With AM05, we obtain for tetragonal ordered Si0.5Ge0.5 (space group P-4m2) a calculated minimum vertical band gap of 0.429 eV.
Calculations on trigonal MgZn5S4Se2 (space group P3m1) (under 4 GPa) with evGW0@PBEsol yield a calculated minimum vertical band gap of 3.131 eV.
With PBEsol, we obtain for epsilon-indium sulfide ([0001] axis strained uniaxially by -0.75%) a calculated minimum vertical band gap of 0.710 eV. Measurements on unstrained In2S3 (β, I41/amd) find a smallest direct gap of 2.0 eV (300 K, optical).
With MN12-SX, we obtain for tetragonal Ba5As2OTe (space group P4/mmm) a calculated minimum vertical band gap of 0.975 eV.
With r2SCANh, we obtain for SrCaV2O7 (space group C2) a calculated minimum vertical band gap of 4.827 eV.
Calculations on Pd2TeSeO6 (space group Cm) (-1% uniaxial strain along [010]) with HSE06 yield a calculated minimum vertical band gap of 2.638 eV and a reciprocal of the direction-averaged inverse hole effective mass of 2.152 m₀.
With HSE06, we obtain for monoclinic ScHOSe (space group P21/m) (at the lattice parameters of LuHOSe) a calculated minimum vertical band gap of 2.974 eV.
With HSE06, we obtain for monoclinic ordered In0.75Al0.25P0.75As0.25 (space group Pm) (at the lattice parameters of In3AlP3Sb) a calculated minimum vertical band gap of 1.033 eV.
With HSE06, we obtain for trigonal barium zinc copper phosphide (BaZnCu2P2) (space group P-3m1) (remark: doubtful) a calculated minimum vertical band gap of 0.642 eV.
With r2SCAN0, we obtain for rhombohedral scandium gallium aluminum nitride (Sc3Ga2Al2N7) (space group R3m) ([11-20] axis strained uniaxially by -1.2%) a calculated minimum vertical band gap of 3.379 eV.
With evGW0@PBEsol, we obtain for monoclinic cesium mercury telluride (Cs2Hg2Te3) (space group C2/m) a calculated minimum vertical band gap of 1.075 eV.
Calculations on trigonal InAl5As4P2 (space group P3m1) (under 2 GPa) with HSE06 yield a calculated minimum vertical band gap of 2.565 eV and a median optical transition energy of 5.518 eV.
With LDA, we obtain for monoclinic P2OS2 (space group C2/m) a calculated minimum vertical band gap of 1.075 eV.
Calculations on monoclinic CsKLaBiS4 (space group P2/m) (at the lattice parameters of CsKLaBiSe4) with sX-LDA yield a calculated minimum vertical band gap of 2.257 eV.
Calculations on AuS2Cl (space group C2221) (+1% uniaxial strain along [100], other dimensions held) with HSE06+D3 yield a calculated minimum vertical band gap of 1.901 eV, a median optical transition energy of 3.222 eV, an E_strain of 0.747 meV atom⁻¹ and a uniaxial normal stress (compression negative) of 1.072 GPa.
With MS0, we obtain for tetragonal strontium squarate (space group I41/amd) (at the lattice parameters of CaC4O4) a calculated minimum vertical band gap of 4.437 eV.
Calculations on hexagonal lutetium lithium oxide (LuLiO2) (space group P63/mmc) with HSEsol yield a calculated minimum vertical band gap of 4.412 eV.
Calculations on monoclinic bismuth dioxide (space group C2/c) (biaxially strained by +3% in the (100) plane, cell otherwise fixed) with HSE06 yield a calculated minimum vertical band gap of 2.373 eV and an average in-plane normal stress (+ tensile, − compressive) of 5.680 GPa. In experiments on unstrained BiO2 (monoclinic, C2/c), the optical gap is 2.0 eV (powder, UV-Vis diffuse reflectance).
Calculations on triclinic ordered MgSn0.75Ge0.25P2 (space group P1) with MVS yield a calculated minimum vertical band gap of 2.409 eV.
With HSE06, we obtain for monoclinic Ga4NP2As (space group Cm) ([001] axis strained uniaxially by -3%) a calculated minimum vertical band gap of 0.652 eV.
Calculations on delafossite ScCuO2 (space group R-3m) with LDA yield a calculated minimum vertical band gap of 2.216 eV. Measurements on it find an optical gap of 3.88 eV (3-layer polytype, powder, UV-vis absorption spectra).
With r2SCAN, we obtain for cubic CsTlNaYCl6 (space group F-43m) a calculated minimum vertical band gap of 4.869 eV.
With RS-DDH, we obtain for C8H6N2O2Se4 (space group P-1) a calculated minimum vertical band gap of 1.573 eV.
Calculations on monoclinic potassium antimonide (KSb) (space group P21/c) with PBEsol yield a calculated minimum vertical band gap of 0.695 eV. When it is measured, the band gap is 0.9 eV.
With r2SCANh, we obtain for triclinic zirconium tin platinum selenide (ZrSnPt2Se8) (space group P1) (biaxially strained by +2% in the (001) plane, cell otherwise fixed) a calculated minimum vertical band gap of 1.567 eV.
Calculations on orthorhombic calcium zinc oxide (CaZn2O3) (space group Immm) (at the lattice parameters of SrZn2O3) with LDA yield a calculated minimum vertical band gap of 1.716 eV.
Calculations on orthorhombic Sr3PSb (space group Pmmn) with PBEsol+D3(BJ) yield a calculated minimum vertical band gap of 0.911 eV.
With PBE0, we obtain for Na6AsPS8 (space group Pm) (+1% uniaxial strain along [001]) a calculated minimum vertical band gap of 4.161 eV.
Calculations on monoclinic Si4H8N2S2 (space group C2/c) ((100) biaxial strain, ε = -3%) with HSE06 yield a calculated minimum vertical band gap of 4.824 eV.
With mTASK, we obtain for trigonal ordered Mg2SnS1.5Te1.5 (space group P3m1) a calculated minimum vertical band gap of 2.036 eV.
Calculations on tetragonal Tl2HfBr5I (space group I4mm) with HSE06 yield a calculated minimum vertical band gap of 3.693 eV and a median optical transition energy of 7.002 eV.
Calculations on rhombohedral KNaBeGeCl6 (space group R3) ((0001) biaxial strain, ε = -2%) with DD-r2SCANH yield a calculated minimum vertical band gap of 7.226 eV.